When cubic CsPbCl₃ in Pm3̄m (on the lattice of CsPbBr3) is calculated with GGA-PBE, the Poisson's ratio (Hill average) is 0.234, the longitudinal speed of sound in a polycrystal is 2.415 km/s, the transverse speed of sound in a polycrystal is 1.423 km/s and the elastic Debye temperature is 133.6 K. Experimentally, unstrained CsPbCl3 (cubic perovskite, Pm-3m) has a Poisson's ratio of 0.373 (323 K, Hill average of single-crystal constants, pulse ultrasonic elastic constants), a longitudinal speed of sound of 2.594 km/s (323 K, isotropic Hill average from single-crystal constants, pulse ultrasonic elastic constants), a transverse speed of sound of 1.166 km/s (single crystal, 323 K, isotropic Hill average from single-crystal elastic constants, ultrasonic pulse) and a Debye temperature of 119 K (323 K, from elastic constants, from Hill average velocities, pulse ultrasonic elastic constants).

When orthorhombic ordered Hf₀.₅Zr₀.₂₅Ti₀.₂₅O₂ in Cmmm (+1.2% biaxial strain in the (010) plane) is calculated with PET-OMat-S (machine-learned potential), the volume is 12.5 Å³/atom.

When trigonal TaNb₂P₃ in P3̄m1 is calculated with GGA-PBEsol, the volume is 15.8 Å³/atom.

When a nanosheet of SnSe₂ (+3% biaxial strain in its plane) is calculated with GGA-PBE, the energy relative to the unstrained cell is 16.84 meV/atom and the mean in-plane stress, positive in tension is 1.912 N/m.

We ran GGA-PBEsol on scheelite-type YAsO₄ and found that its lowest optical phonon at the zone centre (negative if imaginary) is 148.9 cm⁻¹, its mean electronic relative permittivity is 4.080, its long-wavelength refractive index (mean over directions) is 2.020 and its birefringence (extraordinary less ordinary index) is -0.043.

We ran DFT-LDA on hexagonal ReVS₄ in P6̄m2 and found that its density of states within about 0.2 eV of the Fermi level is 0.871 states/eV per atom.

When monoclinic Ga₂AlBAs₄ in Pm is calculated with GGA-PBE, the volume is 21.0 Å³/atom.

When TiTaAl2 in I4/mmm is calculated with GGA-PBE, the lattice constant a is 3.998 Å, the lattice constant c is 8.213 Å, the density is 7.155 g/cm³ and the mean distance to the nearest neighbour is 2.827 Å.

We ran r²SCAN on orthorhombic ordered Ta₀.₅Nb₀.₅MoAl₆ in Pmmm (-1.2% uniaxial strain along [100]) and found that its density of states within about 0.4 eV of the Fermi level is 0.344 states/eV per atom, its energy relative to the unstrained cell is 0.914 meV/atom and its uniaxial stress, positive in tension is -1.746 GPa.

We ran GGA-PBE on tetragonal InPS₄ in I4̄ and found that its volume is 26.1 Å³/atom. In experiments on InPS4 (I-4), the volume is 23.87 Å³/atom (diffraction).

We ran HSEsol on cubic ScF₃ in Pm3̄m and found that its calculated band gap is 8.59 eV.

We ran DFT-LDA on Heusler TiCo₂Mn and found that its net magnetic moment is 1.22 μB/atom.

When tetragonal ordered Mg₀.₂₅Zn₀.₇₅O in I4̄2m (-1.5% biaxial strain in the (001) plane) is calculated with GGA-PBEsol, the calculated band gap is 1.18 eV. Experimentally, Mg0.25Zn0.75O (alloy, P63mc) has a band gap of 3.83 eV (film, optical absorption).

We ran r²SCAN on orthorhombic HfTi₂VO₈ in Pmmm and found that its net magnetic moment is 0.08 μB/atom.

We ran DFT-LDA on tetragonal SnO₂ in P4₂/nmc (on the lattice of TiO2) and found that its calculated band gap is 1.58 eV. In experiments on SnO2 (P42/mnm), the band gap is 3.7 eV (n-type).

When tetragonal ordered In₀.₅Al₀.₅P in P4̄m2 (+0.5% biaxial strain in the (001) plane) is calculated with B3PW91, the calculated smallest direct gap is 2.773 eV. Measurements on In0.5Al0.5P (alloy, F-43m) find a smallest direct gap of 2.61 eV (film, 6e+17 carriers per cm³, p-type cladding layer in laser structure, photoreflectance).